NiYSi2 (R-3m)
functional: r²SCAN
principal EFG component Vzz at the Y site: 2.24 ×10²¹ V/m²
electric field gradient asymmetry η at the yttrium nucleus: 0.00
principal EFG component Vzz at the Ni site: -2.81 ×10²¹ V/m²
electric field gradient asymmetry η at the nickel nucleus: 0.00
abs(CQ) for Ni: 11.0 MHz
highest-frequency Ni NQR line: 5.50 MHz

ScPd3Al2 (P4/mmm)
functional: r²SCAN
minimum palladium–aluminum bond distance d_min: 2.60 Å
minimum scandium–palladium bond distance d_min: 2.90 Å

C6H5K2NaO7 (P-1)
functional: HSE
calculated direct gap Eg^dir: 6.39 eV
calculated band gap with SOC: 6.24 eV

AuPd5Ti2 (Pbam)
functional: r²SCAN
calculated band gap with SOC: 0.00 eV

K2Cu(C2O4)2·4H2O (P21/c)
functional: r²SCAN+rVV10
Pugh's ductility index (B/G): 2.24
vl: 4.22 km/s
S-wave velocity VS: 2.23 km/s
average acoustic velocity: 2.49 km/s
Debye temp.: 340 K
minimum lattice thermal conductivity κ_min: 1.0 W/m·K

Fr2LiH3 (Cmcm)
functional: r²SCAN+rVV10 shifted to the HSE06 gap
n(0): 1.80
ε_inf: 3.25
real part of the complex refractive index at 589 nm: 1.87
optical birefringence (λ → ∞): 0.002
Δn at 589 nm: 0.002
Abbe value: 17

HfOSCl6 (P2_1/c)
functional: r²SCAN+rVV10
principal EFG component Vzz at the Hf site: 6.40 ×10²¹ V/m²
electric field gradient asymmetry η at the hafnium nucleus: 0.23
abs(CQ) for Hf: 521 MHz
highest-frequency Hf NQR line: 111 MHz
principal EFG component Vzz at the O site: 13.0 ×10²¹ V/m²
electric field gradient asymmetry η at the oxygen nucleus: 0.14

V4Bi3LaO16 (C222)
functional: r²SCAN
effective mass of electrons: 2.10 m_e

Hf2Ru5B2As (P4/mbm)
functional: r²SCAN
volume: 13.2 Å3/atom

AuKI6 (P-1)
functional: HSE
calculated direct gap Eg^dir: 1.65 eV
calculated band gap with SOC: 1.22 eV
calculated spin-orbit-corrected direct band-gap energy: 1.54 eV

V3Sc2Na3O12 (Ia-3d)
functional: HSE
calculated band-gap energy: 4.80 eV

Pd5ZnAs (P4/mmm)
functional: r²SCAN
interband contribution to ε2 at 3 eV: 11
interband contribution to ε2 at 5 eV: 4.6

FeLi4N2 (P-1)
functional: r²SCAN
slope of Eg versus pressure: -35.3 meV/GPa
calculated V(dE_g/dV): 1.73 eV
calculated dE_g^dir/d ln V: -0.13 eV
volume scaling exponent of the magnetic moment: 0.51
bulk modulus −V(∂P/∂V): 48.9 GPa

Y6P3TeS2 (C2/m)
functional: r²SCAN
R(450 nm): 25 %
R(550 nm): 18 %
R(633 nm): 9 %
R(650 nm): 9 %

IrK2Te3O12 (C2/m)
functional: r²SCAN
electron occupation of the 5p subshell per tellurium atom: 1.2
band center ε_5p − E_VBM of occupied Te states: -7.35 eV
electron occupation of the 2p subshell per oxygen atom: 4.9
band center ε_2p − E_VBM of occupied O states: -4.13 eV

La4RhAl12 (Im-3m)
functional: r²SCAN
electron occupation of the 3p subshell per aluminum atom: 2.0
centroid of the occupied Al 3p PDOS (EF = 0): -2.76 eV

MnRbSb (P4/nmm)
functional: r²SCAN+rVV10
average Bader volume of Rb: 30.5 Å3
average Bader volume of Mn: 17.1 Å3
average Bader volume of Sb: 45.5 Å3

CuRuMg4La2 (Amm2)
functional: r²SCAN
interband contribution to ε2 at 0.5 eV: 78
interband contribution to ε2 at 0.75 eV: 44
interband contribution to ε2 at 1 eV: 33
interband contribution to ε2 at 1.25 eV: 26
interband contribution to ε2 at 1.5 eV: 23
interband contribution to ε2 at 2 eV: 18

BiNi2LaAs (P4/nmm)
functional: r²SCAN
lightness (L*): 74
a* (CIELAB colour): -1
CIELAB yellow-blue coordinate b*: 6
chroma in the CIE L*a*b* colour space: 6

Ni3Co (P4/mmm)
functional: r²SCAN
elastic tensor component C11: 419 GPa
elastic tensor component C12: 85.1 GPa
elastic tensor component C13: 168 GPa
elastic tensor component C33: 317 GPa
elastic tensor component C44: 147 GPa
elastic tensor component C66: 41.7 GPa

Co6Nb4Ta3 (R-3m)
functional: r²SCAN
ωp: 2.11 eV
root-mean-square Fermi velocity: 1.61 ×10⁵ m/s
ρ0 × λ: 19.6 ×10⁻¹⁶ Ω m²
minimum unscreened plasma frequency: 1.75 eV
ħω_p (max): 2.27 eV
ρ0λ along the best axis: 17.2 ×10⁻¹⁶ Ω m²

CrMoAs3 (C2/m)
functional: r²SCAN
volume scaling exponent of the magnetic moment: 1.51
bulk modulus −V(∂P/∂V): 90.0 GPa

AuTiZr2C (P4/mmm)
functional: r²SCAN
wavelength of the dip in reflectivity: 610 nm
minimum reflectance of the dip: 47 %

Ti3Mn8Ga (Cm)
functional: r²SCAN
net magnetization: 0.00 μB per atom

FePtPaO6 (P-31c)
functional: HSE
largest absolute integrated magnetization in any Fe atomic sphere: 4.08 μ_B

SnNbP2O8 (C2/m)
functional: r²SCAN shifted to the HSE06 gap
n(0): 1.89
ε_inf: 3.56
real part of the complex refractive index at 589 nm: 1.95
optical birefringence (λ → ∞): 0.081
Δn at 589 nm: 0.083
optical absorption edge at 1 μm⁻¹ (direct transitions only): 2.34 eV

CoMg14CaO16 (P4/mmm)
functional: r²SCAN+U
convex hull distance ΔE_hull: 37 meV atom⁻¹
D_calc: 3.74 g cm⁻³

Nd2TeO6 (P2_12_12_1)
functional: r²SCAN
remark: 4f levels left out
convex hull distance ΔE_hull: 0.0 meV atom⁻¹
D_calc: 6.54 g cm⁻³
formation energy per atom including spin-orbit coupling: -2.691 eV/atom
lab value: formation enthalpy -2426 kJ/mol (at 298 K, from vapour pressures and drop calorimetry)

Pt2NiFe (P4/mmm)
functional: r²SCAN
net magnetization: 1.21 μB per atom

Hf2CuAl (P4/mmm)
functional: r²SCAN
optical absorption per unit volume of a small spherical particle in water between 400 and 700 nm: 17 μm²/μm³
optical absorption per unit volume of a small spherical particle in water between 700 and 1350 nm: 4.7 μm²/μm³

MoNd2Te4O14 (P-1)
functional: r²SCAN
volume: 16.1 Å3/atom
lab value: volume 15.83 Å³/atom (293 K, diffraction)

C6H2CdN2O4 (P2_1/c)
functional: r²SCAN+rVV10
hole density-of-states effective mass: 14 m_e
effective DOS Nv (T = 300 K): 1.3e+21 cm^-3
VB1–VB2 splitting: 0.00 eV